DFT results

According to phonons alone in PBEsol, with the spins held in order, at 300 K, ThMn2Co3 (P6/mmm) (remark: relaxed again to a volume 9% smaller than its try's) has an electron MFP for e-ph scattering ℓ_e-ph(300 K) of 4.0 nm and an electron-phonon resistivity ρ_e-ph at room temperature of 35.19 uOhm cm.

At the r²SCAN level, ZrRu₃B (#221) shows a ρ of 9.74 g/cm^3, a decomposition energy (negative if stable) of 8 meV/atom, a cohesive energy (E_coh) of 6.65 eV per atom and a D(E_F) of 0.42 per eV per atom.

According to Eliashberg theory (on r2SCAN's linear response, with PBEsol's spin-orbit correction), Ti5BSb3 (P63/mcm) has an electronic heat capacity coefficient calculated with r2SCAN, after any correction for spin-orbit interaction of 8.76 mJ/(mol K²), an anisotropic Eliashberg Tc with the r2SCAN functional (incl. SOC correction, if any) of 0.0 K, an electron-phonon coupling parameter λ_el-ph of 0.20, an isotropic Migdal–Eliashberg critical temperature of 0.0 K, a λ⟨ω²⟩ (r2SCAN, with any SOC correction) of 178 meV² and a logarithmic moment ω_log of the Eliashberg spectral function at the r2SCAN level, after any spin-orbit correction of 23.9 meV.

At the r2SCAN+rVV10 level, the (112) facet of Ag₄TeS₅ (#87) shows a surface energy σ of 0.62 J/m².

According to r2SCAN+rVV10, Cd₃ZnS₄ (#31) has a bulk elastic modulus of 67 GPa.

According to HSE06, Mg₄ZnO₅ (#12) has a lattice contribution to the thermal conductivity at room temperature, maximum over all directions (Boltzmann transport, HSE06) of 20.15 W m⁻¹ K⁻¹.

At the r²SCAN level, BiAl(BO₃)₂ (#148) shows a ρ of 5.76 g/cm^3, a decomposition energy (negative if stable) of 3 meV/atom and a cohesive energy (E_coh) of 6.01 eV per atom.

According to r²SCAN, Sc4C2S (R-3m) has a cell volume per atom of 16.4 A^3/atom.

According to r2SCAN+rVV10, the (001) facet of BiSc₃S₆ (#43) has a surface energy σ of 0.54 J/m².

According to r²SCAN, Bi₆IrO₁₂ (#148) has a magnetization M of 0.00 μB per atom.

According to r²SCAN, LaFe₉Si₄ (#140) has a max. atomic moment of 2.57 μ_B, a spontaneous magnetization of 1.33 T, an abs((N_↑ − N_↓)/(N_↑ + N_↓)) at E_F of 5 % and an E(lowest non-FM order) − E(FM) of 6 meV per magnetic atom.

At the phonons at Γ and the response to a field (r2SCAN+rVV10) level, Bi4In2Se9 (P-3c1) shows a total (electronic + ionic) dielectric constant passed to AMSET of 42.9 and an effective polar phonon frequency in energy units of 20 meV.

According to HSE06, CaLaCrTiO6 (Pc) has a theoretical lowest direct bandgap of 3.76 eV and a theoretical energy gap including spin-orbit interaction of 3.56 eV.

According to DFT (r2SCAN), HfV₂O₆ (#12) (start: r²SCAN) has a r2SCAN mean-field band gap underlying one-shot GW of 0.92 eV.

At the derived from displacements and Berry phases for the dielectric response (r2SCAN+U) level, Gd₇Ti₈O₂₆ (#1) shows an average polar-mode frequency ⟨ω⟩ of 127 cm⁻¹.

According to r²SCAN, TiTcSn₄ (#97) has a cell volume per atom of 20.7 A^3/atom.

According to HSE06, on the structure from r2SCAN, of the electrons alone, at long wavelengths, La₃ScO₆ (#148) has a birefringence at the HSE06 level of 0.032 and a HSE06 refractive index of 1.953.

At the r2SCAN+U level, CoAs2O6 (P-31m) shows a lowest optical phonon frequency of 178 cm⁻¹.

According to r²SCAN, rock-salt TiN has a √⟨v_F²⟩ of 7.40 10⁵ m/s, an a-axis plasma frequency of 7.86 eV, a plasma frequency for light polarized along b of 7.86 eV and a plasma energy along the c direction of 7.86 eV.

According to r2SCAN+rVV10, Sc2GeTe (R3m) (no spin) has a cell volume per atom of 23.4 A^3/atom.

At the HSE06+D3 level, tetradymite-type Bi₂TeSe₂ shows a theoretical band gap of 1.04 eV. In experiments on Bi2TeSe2 (alloy, R-3m), the band gap is 0.25 eV (ARPES at 10-80 K).

At the derived from first-order quasi-harmonic phonons in HSE06 (with r2SCAN's k-mesh correction) level, GaAl₂N₃ (#8) shows a mean linear CTE mismatch with 17 × 10⁻⁶/K at room temperature (HSE06) of 13.84 10⁻⁶/K.

At the r²SCAN level, L12 MnPt₃ shows a bulk elastic modulus of 229 GPa.

At the r²SCAN level, ilmenite-type CdSnO₃ shows a phononic thermal conductivity κ_ph parallel to the crystallographic a axis at room temperature from the BTE at the r2SCAN level of 9.29 W m⁻¹ K⁻¹, a κ_ph(300 K) parallel to b from the Peierls–Boltzmann equation at the r²SCAN level of 9.29 W m⁻¹ K⁻¹, a c-axis lattice thermal conductivity at room temperature from the Boltzmann transport equation with r2SCAN of 6.38 W m⁻¹ K⁻¹, a thermal-conductivity-weighted median phonon mean free path at room temperature from r2SCAN BTE calculations of 76.5 nm, a mean κ_lat at room temperature with no phonon–isotope scattering (r2SCAN phonon BTE) of 8.45 W m⁻¹ K⁻¹ and a four-phonon (4ph) share of scattering among the phonons responsible for heat transport at room temperature from the Peierls–Boltzmann equation in r2SCAN of 8.7 %.

At the r2SCAN+rVV10 level, 2H epsilon-GaSe shows a κ_L along the highest-κ direction at room temperature (r2SCAN, BTE) of 25.96 W m⁻¹ K⁻¹.

According to an optimally tuned hybrid (PBE-based, with a spin-orbit correction), tetragonal Y₂Ge₂O₇ has an offset of the lowest direct gap above the band gap, calculated with the optimally tuned hybrid of 0.00 eV.

At the r²SCAN level, Cd₄ZnS₅ (#160) shows a cell volume per atom of 24.1 A^3/atom.

At the r²SCAN level, the (010) facet of HfTi₃N (#31) shows a surface energy σ of 2.04 J/m².

At the r2SCAN+rVV10 level, Pb₂Te₃ (#15) shows a shear modulus μ of 14 GPa and an elastic modulus of 36 GPa.

At the r2SCAN+rVV10 level, NdMg₅Sb₄ (#164) shows a bulk elastic modulus of 50 GPa.

At the HSE06 level, Gd₂Ni₂O₅ (#15) shows a theoretical band gap of 3.61 eV.

At the r2SCAN+rVV10, with independent particles level, Hg₄Se₃S (#31) shows an optical constant k of the film at 248 nm of 1.26 and a real part of the film's complex refractive index at 248 nm of 1.76.